PdBaSi3 in No. 107 by DFT-PBEsol -> near-Fermi-level density of states (DOS, window half-width ≈ 0.2 eV) 0.361 states/eV per atom, direction-averaged ωp 4.900 eV, ab-plane unscreened plasma frequency 5.380 eV, Drude plasma frequency for light polarized along c 3.763 eV, direction-averaged ρλ 15.45 10⁻¹⁶ Ω m², resistivity–mean free path product in the basal plane 13.24 10⁻¹⁶ Ω m²
B2 AlIr in No. 221, -2.25% uniaxial strain along [001], other dimensions held by revTPSS -> near-Fermi-level density of states (DOS, window half-width ≈ 0.2 eV) 0.302 states/eV per atom, mean carrier speed at the Fermi energy 3.362 10⁵ m/s, strain energy 9.549 meV atom⁻¹, σ (uniaxial, tension positive) -10.13 GPa
Al2Ti in No. 191 by DFT-HSE06 (remark: without LO-TO splitting) -> highest-frequency Γ mode without LO–TO splitting 419 cm⁻¹
AlTiO3 in No. 148, on the lattice of TiRuO3 by DFT-PBEsol -> net magnetic moment μ 0.20 Bohr magnetons per atom
NiNbZrSi3 in No. 38 by DFT-PBEsol (remark: without LO-TO splitting) -> highest-frequency Γ mode without LO–TO splitting 386 cm⁻¹
Cu3Ir4Sn2 in P-3m1 by DFT-HSE06 -> calculated bandgap 0.00 eV
TlHg2AgSe2S2 in No. 8 by HISS -> atomic volume 27.0 Å³ per atom
SnAuCu in No. 139 by r²SCAN+SOC -> atomic volume 18.0 Å³ per atom
Sc3Pd2Au in P4/mmm by DFT-r2SCAN -> ρ_calc 8.202 g cm⁻³, average nearest-neighbor distance 2.870 Å, a-axis lattice constant 3.316 Å, c-axis lattice parameter 10.03 Å, average distance from the Au site to its 8 nearest neighbors 2.914 Å
TaCa2N3 in No. 15 by DFT-r2SCAN -> wavenumber of the lowest-lying optical phonon at the Brillouin zone centre (negative if imaginary) 97.27 cm⁻¹
Cs2SeI4 in I4/mmm, +3% biaxial strain in the (001) plane, other dimensions held by r²SCAN+D4 -> static relative permittivity 6.8
ZnCdMgSe3 in No. 1 by MACE-MPA-0 (machine-learned potential) -> G_VRH 17.87 GPa, VRH-averaged elastic modulus E 47.49 GPa, highest phonon frequency at q = 0 for the cell used in the calculation 264.9 cm⁻¹, ΔH_mix relative to Mg2ZnSe3 (Cc) and Cd2ZnSe3 (Cc) 2.413 meV atom⁻¹, VRH Poisson's ratio 0.329, aggregate compressional wave velocity VP 3.936 km/s
Sb2Se2Te in No. 166 by rVV10 -> wavenumber of the lowest-lying optical phonon at the Brillouin zone centre (negative if imaginary) 43.13 cm⁻¹
Mg5SrP4 in No. 164 by DFT (LDA) -> atomic volume 20.3 Å³ per atom
NbTiSi2 in No. 71, on the lattice of TiVSi2 by DFT-PBEsol -> average nearest-neighbor distance 2.514 Å, average distance from the Nb site to its 12 nearest neighbors 2.685 Å
CuCa2O3 in No. 71, -3% uniaxial strain along [100] by PET-OMat-S (machine-learned potential) -> atomic volume 12.5 Å³ per atom; vs experimental value: unstrained CuCa2O3 (Immm): volume 12.56 Å³/atom (diffraction)